First-principles data

Crystal & Symmetry & Case & Method & Remark & Result & experiment \\
\hline
MoReS4 & Cm, no. 8 & 2D sheet, 2 layers & DFT (LDA) & - & mean density of states in a window of roughly ±0.2 eV centred on EF 0.461 states/eV per atom & - \\
hcp Re(11-20) & - & 5.5 Å film & DFT (PBE) & - & mean density of states in a window of roughly ±0.2 eV centred on EF 0.983 states/eV per atom & - \\
TaTiRu2(110) & P4/mmm, no. 123 & 6.6 Å film & DFT (r2SCAN) & - & mean density of states in a window of roughly ±0.2 eV centred on EF 0.735 states/eV per atom & - \\
BiTaS4 & Cm, no. 8 & 2D sheet, 4 layers & DFT (r2SCAN) & doubtful & mean density of states in a window of roughly ±0.2 eV centred on EF 0.225 states/eV per atom & - \\
δ′-NbN(10-10) & - & 7.7 Å film & r2SCAN+rVV10 & - & mean density of states in a window of roughly ±0.2 eV centred on EF 0.430 states/eV per atom & - \\
SnO2 & - & (100)-oriented slab, about 7 Å thick, with Se for the outermost O & DFT (PBEsol) & - & mean density of states in a window of roughly ±0.2 eV centred on EF 0.190 states/eV per atom & - \\
α-AgF2 & Pbca & sheet, 2 layers & DFT (r2SCAN) & - & mean density of states in a window of roughly ±0.2 eV centred on EF 0.488 states/eV per atom & - \\
GdYN2(110) & P4/mmm, no. 123 & 9.8 Å film & DFT (LDA) & - & mean density of states in a window of roughly ±0.2 eV centred on EF 0.017 states/eV per atom; highest spin magnetic moment among all atomic sites 6.891 μB & - \\
InAl6 & - & (100)-oriented slab, about 14 Å thick ({221} on the underlying cubic axes) & DFT (PBEsol) & - & mean density of states in a window of roughly ±0.2 eV centred on EF 0.428 states/eV per atom & - \\
TaMo & - & (100)-oriented slab, about 10 Å thick, with W for the outermost Ta & vdW-DF-cx & - & mean density of states in a window of roughly ±0.2 eV centred on EF 1.522 states/eV per atom & - \\
Ag2CuSn(100) & Pmn21, no. 31 & 9.2 Å film & PBE+rVV10L & - & mean density of states in a window of roughly ±0.2 eV centred on EF 0.269 states/eV per atom & - \\
Rh3Si2 & - & (0001)-oriented slab, about 10 Å thick & DFT (PBEsol) & - & mean density of states in a window of roughly ±0.2 eV centred on EF 0.543 states/eV per atom & - \\
C49 TiSi2 & Cmcm & (100) surface, 7.0 Å film & DFT (PBEsol) & - & mean density of states in a window of roughly ±0.2 eV centred on EF 0.590 states/eV per atom & - \\
Ag3Pd(111) & Pm-3m, no. 221 & 11.8 Å film & DFT (PBE) & doubtful & mean density of states in a window of roughly ±0.2 eV centred on EF 0.223 states/eV per atom & - \\
CoSn2 & I4/mcm & - & DFT (r2SCAN) & - & mean density of states in a window of roughly ±0.2 eV centred on EF 0.446 states/eV per atom & - \\
CoCu(100) & C2/m, no. 12 & 14.4 Å film & DFT (PBE) & - & mean density of states in a window of roughly ±0.2 eV centred on EF 0.987 states/eV per atom; spin polarization near EF -65.42 %; highest spin magnetic moment among all atomic sites 1.724 μB & - \\
Nb2CN(11-20) & P-3m1, no. 164 & 10.5 Å film & DFT (LDA) & - & mean density of states in a window of roughly ±0.2 eV centred on EF 0.562 states/eV per atom & - \\
VNiSi & F-43m & - & DFT (LDA) & - & mean density of states in a window of roughly ±0.2 eV centred on EF 1.404 states/eV per atom; Fermi-surface average of vF 1.348 10⁵ m/s; spin polarization near EF 75.88 %; highest spin magnetic moment among all atomic sites 0.705 μB & - \\
ordered W0.75Mo0.25Si2(010) & Cmmm, no. 65 & 3.9 Å film & DFT (LDA) & - & mean density of states in a window of roughly ±0.2 eV centred on EF 1.159 states/eV per atom & - \\
RuO2 & - & (100)-oriented slab, about 9 Å thick, with Se for the outermost O & DFT (PBEsol) & - & mean density of states in a window of roughly ±0.2 eV centred on EF 0.613 states/eV per atom & - \\
Mn3Sn(0001) & P63/mmc, no. 194 & 8.5 Å film & DFT (PBEsol) & - & mean density of states in a window of roughly ±0.2 eV centred on EF 1.130 states/eV per atom; spin polarization near EF -3.89 %; highest spin magnetic moment among all atomic sites 2.620 μB & - \\
BaZn2Ga2 & P4/nmm & (100) surface, 4.5 Å film & DFT (PBE) & - & mean density of states in a window of roughly ±0.2 eV centred on EF 0.604 states/eV per atom & - \\
WNi(110) & P4/mmm, no. 123 & 3.7 Å film & DFT (PBEsol) & - & mean density of states in a window of roughly ±0.2 eV centred on EF 1.309 states/eV per atom & - \\
PdAu(110) & Pm-3m, no. 221 & 13.7 Å film & LDA (VWN) & - & mean density of states in a window of roughly ±0.2 eV centred on EF 0.765 states/eV per atom & - \\
CaMnCoP2(100) & I-4m2, no. 119 & 5.7 Å film & PW91 & doubtful & mean density of states in a window of roughly ±0.2 eV centred on EF 0.850 states/eV per atom & - \\
La2Co3 & Cmce & - & DFT (r2SCAN) & - & mean density of states in a window of roughly ±0.2 eV centred on EF 0.868 states/eV per atom; spin polarization near EF -27.56 %; highest spin magnetic moment among all atomic sites 1.252 μB & ordered moment = 0.35 μB (powder, for Co, neutron diffraction) \\
ZrAgGe & I4/mmm & (001) surface, 14.3 Å film & DFT (PBE) & - & mean density of states in a window of roughly ±0.2 eV centred on EF 0.481 states/eV per atom & - \\
MoCrC2 & P-3m1 & (10-10) surface, 4.9 Å film & DFT (PBEsol) & doubtful & mean density of states in a window of roughly ±0.2 eV centred on EF 0.872 states/eV per atom & - \\
Nb2Mo3(010) & C2/m, no. 12 & 13.5 Å film & DFT (PBEsol) & - & mean density of states in a window of roughly ±0.2 eV centred on EF 0.746 states/eV per atom & - \\
TaC & P63mc, no. 186 & - & DFT (PBE) & doubtful: the average over energy may be far from the value at the Fermi level itself, and can even change the other way & mean density of states in a window of roughly ±0.2 eV centred on EF 0.365 states/eV per atom & - \\
InSb(010) & Pmmn, no. 59 & 15.2 Å film & WC & - & mean density of states in a window of roughly ±0.2 eV centred on EF 0.546 states/eV per atom & - \\
TaNb2C3 & Immm & (001) surface, 9.5 Å film & DFT (PBE) & - & mean density of states in a window of roughly ±0.2 eV centred on EF 0.384 states/eV per atom & - \\